Computed values

At the r²SCAN+D3(BJ) level, LaBrI2 (Cmcm) shows a theoretical energy band gap of 2.7 eV.
According to hybrid DFT (HSE06), tetragonal Cu3Al3SiSe8 (P-4, #81) has a theoretical energy band gap of 2.6 eV.
According to hybrid DFT (HSE06), the monoclinic Ag4Al7 (0 0 1) surface (C2/m, #12) (19.7 Å film) has a theoretical energy band gap of 0.0 eV.
According to HSE12, the tetragonal PbTe3 (1 0 0) surface (P4/nmm, #129) (11.2 Å film) has a theoretical energy band gap of 0.0 eV.
According to hybrid DFT (HSE06), the tetragonal Y2ScGe2 (1 0 0) surface (P4/mbm, #127) (7.3 Å film) has a theoretical energy band gap of 0.0 eV.
According to HSEsol, a (1 1 1) slab of ceria (CeO2) (Fm-3m, #225) (15.6 Å film) has a theoretical energy band gap of 3.5 eV. Experiment gives bulk CeO2 (Fm-3m) a band gap of 3.2 eV (approximate value).
According to HSE06+D3, hexagonal KPb2C2O6F (P6_3/mmc, #194) has a theoretical energy band gap of 4.5 eV. In experiments on it, the band gap is 3.9 eV (UV-vis absorption edge).
At the hybrid DFT (HSE06) level, the orthorhombic YbAuIn2 (0 0 1) surface (Cmcm, #63) (15.0 Å film) shows a theoretical energy band gap of 0.0 eV.
At the DFT-PBEsol level, the monoclinic KAuCl2 (1 0 0) surface (C2/m, #12) (4.1 Å film) shows a theoretical energy band gap of 3.8 eV.
At the DFT-PBEsol level, a (111) surface slab of Nb (about 11 Å thick) shows a theoretical energy band gap of 0.0 eV.
At the vdW-DF2 level, SrPb2Br6 (C2/m) shows a theoretical energy band gap of 2.4 eV.
According to hybrid DFT (HSE06), monoclinic YInSe3 (P2_1/m, #11) has a theoretical energy band gap of 2.3 eV.